* Ca2(CN2)F2 (P-1): hybrid DFT (HSE06) (remark: without LO-TO splitting) ω_max(Γ) 2070 cm^-1
* BiTaO4 (P2/c): r2SCAN+rVV10 total magnetic moment per atom 0.00 μ_B/atom
* SrPd2Ga2 (I4/mmm), compare: mixture: PBEsol against the same mixture formation energy with respect to competing phases (PBEsol) 38 meV per atom
* SrY2O4 (Pnma): hybrid DFT (HSE06) V/N 14.6 Å³ per atom; vs measured: volume = 14.58 Å³/atom (diffraction)
* ZrSeS2 (Pm): HSE06+D3 calculated bandgap energy 1.23 eV
* Rb2C2 (P-62m): r2SCAN+rVV10 V/N 26.7 Å³ per atom
* CsLaP4O12 (P21): DFT (r2SCAN) V/N 16.5 Å³ per atom; vs measured: volume = 16.23 Å³/atom (293 K, diffraction)
* Al(SCN)S (Pmn21): r2SCAN+rVV10 calculated minimum direct band gap 2.32 eV
* CaPbBr4 (P21212): DFT (r2SCAN) largest principal effective mass of holes 3.34 m_0, valence-band DOS effective mass 2.13 m_0, energy separation to the next band at the valence band maximum 0.33 eV, minimum VB1–VB2 splitting over states near the VBM 0.00 eV
* Ca3Mg2Au2As4 (P-3m1), temperature: 300: Boltzmann equation in PET-MAD, on a structure that the potential relaxed and DFT didn't ratio of coherences' conductivity κC to total lattice thermal conductivity at 300 K (Boltzmann equation, machine-learned force field) 8 %, relative contribution of four-phonon processes to the scattering of heat-carrying modes at 300 K, from the Boltzmann transport equation with a machine-learned potential 13 %, Λ50 at 300 K (phonon BTE, MLIP) 7.5 nm
* V2O5 (P1): DFT (r2SCAN) density ρ 3.36 g/cm^3, energy relative to competing phases 40 meV per atom, cohesive energy per atom 5.80 eV per atom; vs measured: V2O5 (Pmmn): cohesive energy = 5.68 eV per atom (atomization enthalpy at 298 K, from measured heats, thermochemical cycle); V2O5 (orthorhombic, Pmmn): density = 3.35 g/cm³ (theoretical density)
* RbTlCr2O8 (C2/m): r2SCAN+rVV10 pressure derivative of the average refractive index (dn/dP) 41.92 10⁻³ per GPa, maximum stress-optic constant C 14.76 per TPa, max. AOFM for longitudinal acoustic waves 71.21 10⁻¹⁵ s³/kg, Brillouin figure (n⁷p²/ρv)_max 580 10⁻⁹ m² s/kg
* CaPd2Zn2 (I4/mmm): DFT (r2SCAN) density ρ 6.83 g/cm^3, energy relative to competing phases 76 meV per atom, cohesive energy per atom 3.21 eV per atom, DOS(EF) 0.32 per eV per atom
* Sr2SiP4 (I-42d): r2SCAN+rVV10 calculated Kane energy EP of the lowest direct interband transition 0.00 eV
* NeAs2 (P63/mmc): r2SCAN+D4, averaged at 300 K direction-averaged hole mass 0.41 m_0
* Cs2KSc3Hf2S10 (Cm): r2SCAN+rVV10 V/N 26.6 Å³ per atom